First-principles data

formula & space group & theory & remark & result & measured \\
\hline
PbMgSeTe & R3m & PBE & - & density 6.459 g/cm³; mean distance to the nearest neighbour 2.952 Å; lattice constant a 4.271 Å; lattice constant c 21.39 Å; mean distance from the Mg site to its 6 nearest neighbours 2.920 Å & - \\
Cs2K2NCl & Pm & PBEsol & doubtful: the cells may differ in a second way, such as a distortion that only some of them made, so their differences needn't come from the stated change & density 2.826 g/cm³; mean distance to the nearest neighbour 2.861 Å; lattice constant a 8.399 Å; lattice constant b 4.661 Å; lattice constant c 12.28 Å; β of the conventional cell 105.8 ° & - \\
tetragonal NaLaPb2O6 & P4/mmm & PBEsol & - & density 7.471 g/cm³; mean distance to the nearest neighbour 2.275 Å; lattice constant a 4.160 Å; lattice constant c 8.636 Å; mean distance from the Pb site to its 6 nearest neighbours 2.140 Å & - \\
Ta4WC5 & R-3m & PBEsol & - & density 14.85 g/cm³; mean distance to the nearest neighbour 2.207 Å; lattice constant a 3.129 Å; lattice constant c 38.27 Å; mean distance from the Ta site to its 6 nearest neighbours 2.218 Å & - \\
W2SeS6O3 & Cmmm & PBEsol & - & density 4.489 g/cm³; mean distance to the nearest neighbour 2.116 Å; lattice constant a 9.271 Å; lattice constant b 14.55 Å; lattice constant c 3.768 Å; mean distance from the Se site to its 2 nearest neighbours 1.884 Å & - \\
orthorhombic Sr2HfPbO6 & Pmm2 & r2SCAN & - & density 7.512 g/cm³; mean distance to the nearest neighbour 2.188 Å; lattice constant a 4.159 Å; lattice constant b 8.324 Å; lattice constant c 4.194 Å; mean distance from the Pb site to its 6 nearest neighbours 2.109 Å & - \\
orthorhombic Na3B2Ta2NbO12 & Amm2 & r2SCAN & - & density 4.840 g/cm³; mean distance to the nearest neighbour 1.819 Å; lattice constant a 3.865 Å; lattice constant b 15.05 Å; lattice constant c 8.694 Å; mean distance from the Na site to its 17 nearest neighbours 3.029 Å & - \\
orthorhombic LaPt & Cmcm & PBEsol & - & density 11.41 g/cm³; mean distance to the nearest neighbour 3.004 Å; lattice constant a 3.940 Å; lattice constant b 10.97 Å; lattice constant c 4.497 Å; mean distance from the La site to its 7 nearest neighbours 3.066 Å & a = 3.974, b = 11.037, c = 4.558 Å (on the paper's own axes) \\
tetragonal TaSnC2 & P-4m2 & PBEsol & - & density 8.895 g/cm³; mean distance to the nearest neighbour 2.111 Å; lattice constant a 3.479 Å; lattice constant c 4.992 Å; mean distance from the Ta site to its 4 nearest neighbours 2.079 Å & - \\
tetragonal MnRuPtNi9 & P4mm & PBEsol & - & density 10.87 g/cm³; mean distance to the nearest neighbour 2.481 Å; lattice constant a 3.548 Å; lattice constant c 10.67 Å; mean distance from the Ru site to its 12 nearest neighbours 2.499 Å & - \\
NiPdGe & P4/nmm & r2SCAN & - & density 9.742 g/cm³; mean distance to the nearest neighbour 2.393 Å; lattice constant a 3.610 Å; lattice constant c 6.220 Å; mean distance from the Ni site to its 12 nearest neighbours 2.596 Å & density = 9.74 g/cm³ (PbFCl type, X-ray density, X-ray diffraction), a = 3.595, c = 6.272 Å (PbFCl type, X-ray diffraction) \\
tetragonal BaSrTi2O6 & P4mm & PBEsol & - & density 5.628 g/cm³; mean distance to the nearest neighbour 2.086 Å; lattice constant a 5.568 Å; lattice constant c 3.966 Å; mean distance from the Ba site to its 8 nearest neighbours 2.782 Å & - \\
trigonal SbBN2 & P3m1 & PBEsol & - & density 6.323 g/cm³; mean distance to the nearest neighbour 1.732 Å; lattice constant a 2.878 Å; lattice constant c 5.881 Å; mean distance from the Sb site to its 4 nearest neighbours 2.250 Å & - \\
hexagonal Hg3PAs & P-6m2 & PBEsol & - & density 9.186 g/cm³; mean distance to the nearest neighbour 2.596 Å; lattice constant a 4.281 Å; lattice constant c 8.059 Å; mean distance from the Hg site to its first shell of neighbours 2.733 Å & - \\
orthorhombic SbB7N8 & Amm2 & rev-vdW-DF2 & - & density 3.176 g/cm³; mean distance to the nearest neighbour 1.488 Å; lattice constant a 2.582 Å; lattice constant b 13.14 Å; lattice constant c 9.541 Å; mean distance from the Sb site to its 3 nearest neighbours 2.004 Å & - \\
orthorhombic TiNiGeSi & Pmn21 & PBEsol & - & density 6.407 g/cm³; mean distance to the nearest neighbour 2.409 Å; lattice constant a 3.838 Å; lattice constant b 5.561 Å; lattice constant c 5.033 Å; mean distance from the Ti site to its 12 nearest neighbours 2.796 Å & - \\
tetragonal TlKPb2I6 & P4/mmm & PBEsol & - & density 4.915 g/cm³; mean distance to the nearest neighbour 3.342 Å; lattice constant a 6.201 Å; lattice constant c 12.47 Å; mean distance from the Tl site to its 12 nearest neighbours 4.251 Å & - \\
tetragonal Mn3Zn2Ga & P4/mmm & PBE & - & density 7.495 g/cm³; mean distance to the nearest neighbour 2.639 Å; lattice constant a 2.738 Å; lattice constant c 10.79 Å; mean distance from the Ga site to its 12 nearest neighbours 2.666 Å & - \\
PbGeBiAs & R3m & rev-vdW-DF2 & - & density 8.080 g/cm³; mean distance to the nearest neighbour 2.676 Å; lattice constant a 3.655 Å; lattice constant c 30.05 Å; mean distance from the Bi site to its first shell of neighbours 2.848 Å & - \\
trigonal NiIn2 & P-3m1 & PBEsol & - & density 8.519 g/cm³; mean distance to the nearest neighbour 2.618 Å; lattice constant a 3.196 Å; lattice constant c 6.355 Å; mean distance from the In site to its 3 nearest neighbours 2.618 Å & - \\
tetragonal ZnPbS2 & P4/mmm & PBE & - & density 6.251 g/cm³; mean distance to the nearest neighbour 2.803 Å; lattice constant a 3.994 Å; lattice constant c 5.607 Å; mean distance from the Zn site to its 6 nearest neighbours 2.817 Å & - \\
hexagonal Co4GeP & P-6m2 & PBE & - & density 8.587 g/cm³; mean distance to the nearest neighbour 2.315 Å; lattice constant a 3.898 Å; lattice constant c 4.987 Å; mean distance from the P site to its 11 nearest neighbours 2.464 Å & - \\
tetragonal Ca2TiNbO6 & P4/mmm & PBEsol & - & density 4.375 g/cm³; mean distance to the nearest neighbour 2.086 Å; lattice constant a 3.917 Å; lattice constant c 7.840 Å; mean distance from the Ca site to its 12 nearest neighbours 2.775 Å & - \\
W2S3Se & R3m & PBE+D3(BJ) & - & density 8.358 g/cm³; mean distance to the nearest neighbour 2.430 Å; lattice constant a 3.188 Å; lattice constant c 36.76 Å; mean distance from the W site to its 6 nearest neighbours 2.440 Å & - \\